Computed values

Crystal; Symmetry; Case; Functional; Remark; Result; experiment
Pd2GeS6; C2/m; -; rev-vdW-DF2; -; calculated bandgap 0.36 eV; -
Pb₇S₃Se₃Te; R3m, rhombohedral; +2% equibiaxial strain in (0001); r2SCAN; -; perpendicular strain ε⊥ along the (0001) normal -2.095 %; -
Co₄CuAl₅; R3̄m, rhombohedral; +3% equibiaxial strain in (0001); CHGNet 0.3.0 (machine-learned potential); -; "strain energy 16.59 meV per atom; average in-plane stress (tensile positive) 7.460 GPa"; -
ordered Mg₀.₅Cd₀.₅SiAs₂; I4̄, tetragonal; -; r2SCAN; -; E_f -0.32 eV/atom; -
PbSnSeTe; Pmm2, orthorhombic; +1.2% equibiaxial strain in (001); PBEsol; -; "strain energy 2.290 meV per atom; average in-plane stress (tensile positive) 1.034 GPa"; -
Cr₂VNb₂N₅; P1, triclinic; atomic ordering with Cm symmetry; PBEsol+DMFT; -; "maximum long-time d-shell magnetic moment in the paramagnetic phase 2.678 μ_B; maximum equal-time d-shell moment 2.935 μ_B"; -
2H-Si₀.₅Ge₀.₅; -; -; LDA; -; volume per atom 20.9 A^3/atom; -
CsTl₂OCl; P4/mbm, tetragonal; -; PBEsol; -; "density ρ 6.851 g/cm3; nearest-neighbor distance averaged over all atoms 2.825 Å; a-axis length 6.772 Å; unit cell dimension c 6.269 Å; average Tl-site bond length (2 nearest neighbors) 2.535 Å"; -
Ti2Si3; P-4c2; -; PET-OMat-S (machine-learned potential); -; "Voigt–Reuss–Hill shear modulus 39.89 GPa; VRH-averaged elastic modulus E 106.8 GPa; second-order elastic constant C11 156.3 GPa; second-order elastic constant C12 118.2 GPa; second-order elastic constant C13 66.77 GPa; second-order elastic constant C33 177.0 GPa"; -
Ta4Ir5Bi5; I-4; on the lattice of Ta4Ir5Sb5; r2SCAN; -; directional harmonic mean hole mass ⟨1/mh*⟩⁻¹ 0.637 mₑ; -
C₁₀H₁₀Au₂Cl₂N₂Se₂; P1̄, triclinic; -; B1WC; -; calculated bandgap 3.05 eV; -
Zr2S3Se; Pm; -; rev-vdW-DF2; -; calculated bandgap 0.55 eV; -
KMgBi; P4/nmm; -; HSE06@PBE; -; calculated minimum direct band gap 1.067 eV; band gap = 0.02 eV (single crystal, 5.2 K, scanning tunnelling spectroscopy)
Y₂BiS₂; I4/mmm, tetragonal; -; WC; -; density of states N(E) averaged over approximately EF ± 0.2 eV 0.439 states/eV per atom; -
Nb₃Ru; P4/mmm, tetragonal; -; PBEsol+DMFT; -; calculated bandgap 0.00 eV; -
Ir₃Ge; Fm3̄m, cubic; -; r2SCAN; -; volume per atom 14.6 A^3/atom; -
RuGa₂; P4/mmm, tetragonal; -; HSE06; -; "density of states N(E) averaged over approximately EF ± 0.4 eV 0.289 states/eV per atom; Voigt–Reuss–Hill shear modulus 75.97 GPa; VRH-averaged elastic modulus E 194.7 GPa; frequency of the highest optical mode at Γ in the computed cell 319.3 cm^-1; Poisson's ratio (Hill) 0.281; isotropic aggregate VP 5.592 km/s"; -
HgIrF₆; R3̄, rhombohedral; -; PBEsol; -; calculated bandgap 0.00 eV; -
Al₂STe₂; Imm2, orthorhombic; -; PBEsol; -; effective mass of electrons 0.38 mₑ; -
Hf2NbSe2Te4; P3m1; -; LDA; doubtful: it includes the strain energy of another functional's geometry; E_f -0.83 eV/atom; -
Si2GeC3; Cm; +1.6% biaxial strain in the (100) plane; PBEsol; doubtful; effective mass of electrons 0.39 mₑ; -
Pt₃HgIn₂; P4/mmm, tetragonal; -; PBEsol; -; volume per atom 17.4 A^3/atom; -
Sc₃Ni₂Cu; P3̄m1, trigonal; -; PBEsol; -; lowest optical phonon frequency at Γ (imaginary shown as negative) 74.89 cm^-1; -
BaSrCa₂Bi₂O; I4mm, tetragonal; -; SevenNet-l3i5 (machine-learned potential); -; "Voigt–Reuss–Hill shear modulus 18.12 GPa; VRH-averaged elastic modulus E 46.82 GPa; second-order elastic constant C11 71.60 GPa; second-order elastic constant C12 36.72 GPa; second-order elastic constant C13 21.07 GPa; second-order elastic constant C33 48.51 GPa"; -
LiLuPtGe; F4̄3m, cubic; -; optB86b-vdW; -; K0 106 GPa; -
NaZnCoH₆; P312, trigonal; -; PBEsol; without LO-TO splitting; highest-frequency Γ mode without LO–TO splitting 1915 cm^-1; -
ordered Ba₀.₅Sr₀.₅Mg₂O₃; C2/m, monoclinic; -; GW (G0W0 from HSE06); -; calculated minimum direct band gap 4.722 eV; -
InGaSe₃; R3m, rhombohedral; -; r²SCAN+D3(BJ); -; volume per atom 23.5 A^3/atom; -
Rb₃NbO₄; I4̄2m, tetragonal; +1.5% equibiaxial strain in (100); DD-r²SCANH; -; calculated bandgap 6.71 eV; -
CrCo2Sn; Fm-3m; on the lattice of CrRh2Sn; HLE17; -; "density of states N(E) averaged over approximately EF ± 0.2 eV 1.064 states/eV per atom; mean Fermi velocity ⟨vF⟩ 2.905 10⁵ m/s; spin polarization near EF -46.78 %; max. atomic spin moment ms 3.823 μ_B"; -
C16H6S6; C2/c; -; DD-r²SCANH; -; calculated bandgap 2.66 eV; -
C₇H₉N; Fdd2, orthorhombic; -; r²SCAN+D3(BJ); doubtful; directional harmonic mean hole mass ⟨1/mh*⟩⁻¹ 3.576 mₑ; -